formula & symmetry & case & method & remark & result & experiment \\
\hline
Al3PAsSb & No. 156 & uniaxial [11-20] strain of +2%, laterally clamped & PBE & without LO-TO splitting & highest Γ-point phonon frequency 409 cm⁻¹ & - \\
Ba2SmCu3O7 & Pmmm & -2% biaxial strain in the (001) plane & PET-OMat-S (machine-learned potential) & - & atomic volume 13.6 Å³ per atom & unstrained Ba2SmCu3O7 (Pmmm): volume = 13.57 Å³/atom (diffraction) \\
CdZn2S3 & No. 156 & ε_[1-100] = -2.4%, uniaxial & r2SCAN & - & lattice constant a 3.848 Å; lattice constant c 19.50 Å; volumetric mass density 4.429 g/cm³; mean NN distance 2.355 Å; distance from sulfur to the closest atom in its first coordination shell 2.317 Å; longest S bond length in the first coordination shell 2.527 Å & - \\
w-BN & No. 186 & - & PBEsol & - & bulk modulus B 386 GPa & bulk modulus = 400 GPa (wurtzite, 300 K) \\
GeSi9 & No. 8 & - & r2SCAN & - & hole effective mass m_h* harmonically averaged over directions 0.211 mₑ & - \\
1T-PtSe2 & P-3m1 & -2.4% uniaxial strain along [1-100] & r2SCAN+D3(BJ)-ATM & doubtful: it relaxed to a cell whose proportions differ from the given one's by over 8% & atomic volume 21.6 Å³ per atom & unstrained PtSe2 (P-3m1): volume = 20.18 Å³/atom (diffraction) \\
YAlZrO5 & Amm2 & at 6 GPa & MACE-MPA-0 (machine-learned potential) & - & atomic volume 13.4 Å³ per atom & - \\
IrRhCo2 & Cm & +1% uniaxial strain along [010] & PBEsol & - & lattice constant a 8.572 Å; b lattice parameter 2.649 Å; lattice constant c 4.386 Å; volumetric mass density 14.03 g/cm³; mean NN distance 2.524 Å; distance from rhodium to the closest atom in its first coordination shell 2.530 Å & - \\
ferroelectric orthorhombic HfO2 & - & ε_[100] = -2%, uniaxial & HSE06@PBE & - & calculated E_g 6.25 eV & unstrained HfO2 (phase not stated): band gap = 6.07 eV \\
WMoN & No. 160 & 4.5 GPa & PBEsol & - & atomic volume 11.7 Å³ per atom & - \\
Mg2CdZnO4 & No. 38 & - & PBE & - & lattice constant a 3.359 Å; b lattice parameter 7.982 Å; lattice constant c 8.338 Å; volumetric mass density 4.315 g/cm³; mean NN distance 2.006 Å & - \\
ZrNbMo2N4 & No. 10 & ε_biax = +1.5% in the (001) plane & rev-vdW-DF2 & - & electronic density of states near the Fermi level (within about 0.2 eV) 0.339 states/eV per atom & - \\
Co6ZrSiGe5 & No. 187 & - & r2SCAN & doubtful: it includes the strain energy of another functional's geometry & formation energy -0.25 eV/atom & - \\
MnNbP2 & No. 164 & - & PBE & - & atomic volume 14.4 Å³ per atom & - \\
GeSb2S4 & No. 119 & - & revPBE & - & calculated E_g 0.00 eV & - \\
TiTa2NbO8 & No. 71 & 6 GPa & PBEsol & - & atomic volume 11.1 Å³ per atom & - \\
GaAlBN3 & Cm & - & rev-vdW-DF2 & - & lattice constant a 14.52 Å; b lattice parameter 2.885 Å; lattice constant c 8.209 Å; volumetric mass density 3.315 g/cm³; mean NN distance 1.632 Å; conventional unit cell angle β 119.4 degrees & - \\
CsCl-type CuZr & - & ε_biax = +3% in the (111) plane & PBE & - & atomic volume 18.1 Å³ per atom & - \\
TiNbO4 & No. 31 & - & SevenNet-l3i5 (machine-learned potential) & - & isotropic shear modulus μ (Hill approximation) 80.95 GPa; VRH-averaged elastic modulus E 214.6 GPa & - \\
NaLuMn2O6 & No. 31 & - & PBE+U & - & formation energy -2.41 eV/atom & - \\
AuAg2Cu2In7 & No. 3 & - & PET-OMAD-S (machine-learned potential) & without LO-TO splitting & highest Γ-point phonon frequency 198 cm⁻¹ & - \\
Pb4SnSe5 & I4/mmm & +2% biaxial strain in the (001) plane & PET-OMAD-S (machine-learned potential) & - & E_strain 8.785 meV per atom; ⟨σ_∥⟩ (tension positive) 2.377 GPa & - \\
SrFeNO2 & P4/mmm & - & r2SCAN & - & net spin moment 0.53 μB/atom & - \\
bcc In & - & - & PBE & - & atomic volume 27.5 Å³ per atom & In (I4/mmm): volume = 26.14 Å³/atom (diffraction) \\
CuBeCl4 & No. 115 & - & PBE+D3(BJ) & - & formation energy -0.97 eV/atom & - \\
Fe7Ni & No. 12 & ε_[100] = +1.6%, uniaxial & PET-OMat-S (machine-learned potential) & - & E_strain 2.211 meV per atom; axial stress under uniaxial loading (tensile positive) 3.773 GPa & - \\
SrCr2As2 & I4/mmm & - & SCAN & - & electronic density of states near the Fermi level (within about 0.2 eV) 0.592 states/eV per atom; largest local spin magnetic moment μ_spin 3.230 μB & ordered moment = 1.9 μB (for Cr, give or take 0.1, at 12 K, by neutron diffraction, on a polycrystal) \\
AlB3N2P2 & No. 38 & - & GFN1-xTB (tight binding) & doubtful: it relaxed to a cell whose proportions differ from the given one's by over 8% & wavenumber of the lowest-lying optical phonon at the Brillouin zone centre (negative if imaginary) -430.6 cm⁻¹ & - \\
RuNiAl2 & No. 123 & ε_biax = +3% in the (001) plane & PBEsol & - & atomic volume 13.0 Å³ per atom & - \\
Mg2AlTaO6 & No. 225 & - & HSE06@PBE & - & calculated direct band gap 3.208 eV & - \\
BaSrZr2O6 & P4/mmm & +3.6% biaxial strain in the (001) plane & PBEsol & - & average electron effective mass 0.51 mₑ & - \\
sulvanite-type Cu3TaS4 & - & - & PBEsol & without LO-TO splitting & highest Γ-point phonon frequency 416 cm⁻¹ & Cu3TaS4 (P-43m): highest zone-centre phonon = 413 cm⁻¹ (nanostructure, Raman) \\